Simulation summary

Within PBE+D3(BJ), triclinic chromium(II) bromide (space group No. 2) (ε_biax = -1% in the (001) plane) is found to have a lattice constant a of 3.532 Å, a lattice constant b of 3.850 Å, a lattice constant c of 6.242 Å, a density of 4.630 g/cm³, a mean distance to the nearest neighbour of 2.512 Å and a shortest distance from Cr to its first shell of neighbours of 2.512 Å. Measurements on unstrained CrBr2 (monoclinic, C2/m) find a density of 4.236 g/cm³ (298 K). hexagonal Pd6GeSi2 (space group No. 189) (ε_biax = +2% in the (0001) plane) was studied in r2SCAN meta-GGA, where its lattice constant a equals 6.664 Å, its lattice constant c equals 3.404 Å, its density equals 9.733 g/cm³, its mean distance to the nearest neighbour equals 2.495 Å, its shortest distance from Si to its first shell of neighbours equals 2.424 Å and its longest distance from Si to its first shell of neighbours equals 2.669 Å. hexagonal PrFe3Ge2 (space group No. 191) was studied in DFT (PBE), where its lattice constant a equals 5.350 Å and its lattice constant c equals 3.871 Å. Within DFT (PBEsol), cubic MnGa4 (space group No. 229) is found to have a lattice constant a of 5.518 Å, a density of 6.597 g/cm³, a mean distance to the nearest neighbour of 2.390 Å, a shortest distance from Mn to its first shell of neighbours of 2.390 Å and a longest distance from Mn to its first shell of neighbours of 2.390 Å. Experiment gives it a = 5.596 Å (cubic PtHg4 type, 300 K, powder X-ray diffraction). Within rev-vdW-DF2, trigonal GeBi3SbTe7 (space group No. 156) (ε_biax = -1.5% in the (0001) plane) is found to have a lattice constant a of 4.302 Å, a lattice constant c of 24.32 Å, a density of 7.304 g/cm³, a mean distance to the nearest neighbour of 3.050 Å, a shortest distance from Bi to its first shell of neighbours of 3.063 Å and a longest distance from Bi to its first shell of neighbours of 3.264 Å. hexagonal SnGe (space group No. 187) (ε_biax = +3% in the (11-20) plane) was studied in DFT (PBEsol), where its lattice constant a equals 4.386 Å, its lattice constant c equals 7.318 Å, its density equals 5.336 g/cm³, its mean distance to the nearest neighbour equals 2.595 Å, its shortest distance from Sn to its first shell of neighbours equals 2.668 Å and its longest distance from Sn to its first shell of neighbours equals 2.907 Å. Hf2SnGeO8 (space group Immm) (+1% biaxial strain in the (100) plane) was studied in r2SCAN meta-GGA, where its lattice constant a equals 6.214 Å, its lattice constant b equals 6.725 Å, its lattice constant c equals 6.777 Å, its density equals 7.932 g/cm³, its mean distance to the nearest neighbour equals 1.978 Å and its shortest distance from Hf to its first shell of neighbours equals 2.050 Å. Within DFT (PBE), rhombohedral Sn4S7Se (space group No. 160) (+2% [0001] uniaxial strain) is found to have a lattice constant a of 7.507 Å, a lattice constant c of 18.59 Å, a density of 4.272 g/cm³, a mean distance to the nearest neighbour of 2.619 Å, a shortest distance from S to its first shell of neighbours of 2.605 Å and a longest distance from S to its first shell of neighbours of 2.622 Å. Within r2SCAN meta-GGA, tetragonal CdZnSe2 (space group No. 115) is found to have a lattice constant a of 4.147 Å, a lattice constant c of 5.970 Å, a density of 5.431 g/cm³, a mean distance to the nearest neighbour of 2.515 Å, a shortest distance from Zn to its first shell of neighbours of 2.473 Å and a longest distance from Zn to its first shell of neighbours of 2.473 Å. Within r2SCAN meta-GGA, WTi3Si4 (space group Pmm2) (at 2 GPa) is found to have a lattice constant a of 2.984 Å, a lattice constant b of 8.114 Å, a lattice constant c of 4.812 Å, a density of 6.267 g/cm³, a mean distance to the nearest neighbour of 2.609 Å and a shortest distance from W to its first shell of neighbours of 2.587 Å. alpha-bismuth ferrite was studied in PBE+U, where its lattice constant a equals 5.619 Å and its lattice constant c equals 14.05 Å. Experimentally, it has a = 5.578, c = 13.868 Å (rhombohedrally distorted perovskite, hexagonal setting). rhombohedral Pb4S2SeTe (space group No. 160) was studied in DFT (PBE), where its lattice constant a equals 4.381 Å, its lattice constant c equals 42.97 Å, its density equals 7.671 g/cm³, its mean distance to the nearest neighbour equals 3.068 Å, its shortest distance from Pb to its first shell of neighbours equals 3.022 Å and its longest distance from Pb to its first shell of neighbours equals 3.246 Å. B2 NiMn (space group Pm-3m) was studied in DFT (PBEsol), where its lattice constant a equals 2.868 Å, its density equals 7.998 g/cm³, its mean distance to the nearest neighbour equals 2.484 Å, its shortest distance from Ni to its first shell of neighbours equals 2.484 Å and its longest distance from Ni to its first shell of neighbours equals 2.484 Å. When it is measured, a = 2.97 Å (β, cubic, powder, precipitate isolated from aged Fe-Ni-Mn martensite, X-ray diffraction). orthorhombic lead bromide (space group No. 62) (-1% [100] uniaxial strain) was studied in rev-vdW-DF2, where its lattice constant a equals 7.464 Å, its lattice constant b equals 4.478 Å, its lattice constant c equals 12.99 Å, its density equals 5.612 g/cm³, its mean distance to the nearest neighbour equals 3.046 Å and its shortest distance from Pb to its first shell of neighbours equals 3.045 Å. In the lab, unstrained PbBr2 (lead chloride type, Pnma) shows a density of 6.6 g/cm³. AuSbCl2I2 (space group P3m1) (at 3 GPa) was studied in PBE+D3(BJ), where its lattice constant a equals 4.253 Å, its lattice constant c equals 10.29 Å, its density equals 6.630 g/cm³, its mean distance to the nearest neighbour equals 2.831 Å and its mean distance from the Au site to its 6 nearest neighbours equals 2.826 Å. monoclinic Al2B4N5P (space group No. 8) was studied in rev-vdW-DF2, where its lattice constant a equals 14.19 Å, its lattice constant b equals 2.819 Å, its lattice constant c equals 9.326 Å, its density equals 2.338 g/cm³, its mean distance to the nearest neighbour equals 1.571 Å and its β of the conventional cell equals 131.0 °. Within DFT (PBE), trigonal InAlN2 (space group No. 156) (ε_biax = -1% in the (0001) plane) is found to have a lattice constant a of 3.303 Å, a lattice constant c of 5.537 Å, a density of 5.389 g/cm³, a mean distance to the nearest neighbour of 1.962 Å, a shortest distance from N to its first shell of neighbours of 1.876 Å and a longest distance from N to its first shell of neighbours of 2.201 Å. Within PBE+D3(BJ), trigonal W2S3Se (space group No. 156) (+3% [11-20] uniaxial strain) is found to have a lattice constant a of 3.193 Å, a lattice constant c of 12.24 Å, a density of 8.194 g/cm³, a mean distance to the nearest neighbour of 2.422 Å, a shortest distance from S to its first shell of neighbours of 2.399 Å and a longest distance from S to its first shell of neighbours of 2.431 Å. Within PBE+D3(BJ), ZrCl4 (space group P2/c) is found to have a lattice constant a of 6.300 Å, a lattice constant b of 7.372 Å, a lattice constant c of 6.195 Å, a density of 2.841 g/cm³, a mean distance to the nearest neighbour of 2.392 Å and a β of the conventional cell of 108.8 °. When ZrCl4 (P2/c) is measured, a = 6.361, b = 7.407, c = 6.256 Å (X-ray diffraction, on the paper's own axes) and the density is 2.803 g/cm³ (monoclinic, 288 K). Within DFT (PBE), NbWSi4 (space group Amm2) (+1.5% biaxial strain in the (010) plane) is found to have a lattice constant a of 4.200 Å, a lattice constant b of 3.245 Å, a lattice constant c of 12.95 Å, a density of 7.321 g/cm³, a mean distance to the nearest neighbour of 2.646 Å and a shortest distance from Nb to its first shell of neighbours of 2.705 Å. beta-TiPt (external pressure of 6 GPa) was studied in DFT (PBEsol), where its lattice constant a equals 3.110 Å, its density equals 13.41 g/cm³, its mean distance to the nearest neighbour equals 2.694 Å, its shortest distance from Pt to its first shell of neighbours equals 2.694 Å, its longest distance from Pt to its first shell of neighbours equals 2.694 Å and its change in volume equals -2.721 %. Experiment gives TiPt (Pm-3m) at ambient pressure a = 3.192 Å (diffraction). Within DFT (PBE), tetragonal Tm4LaFe10Si10 (space group No. 139) is found to have a lattice constant a of 3.958 Å and a lattice constant c of 47.82 Å. Within DFT (PBEsol), B20 RuGe (space group P213) is found to have a lattice constant a of 4.829 Å, a density of 10.24 g/cm³, a mean distance to the nearest neighbour of 2.449 Å and a shortest distance from Ru to another atom of 2.449 Å. Experimentally, it has a = 4.847 Å (X-ray diffraction). orthorhombic TiZr2TaSi4 (space group No. 25) was studied in DFT (PBE), where its lattice constant a equals 3.755 Å, its lattice constant b equals 7.602 Å, its lattice constant c equals 4.673 Å, its density equals 6.519 g/cm³ and its mean distance to the nearest neighbour equals 2.638 Å.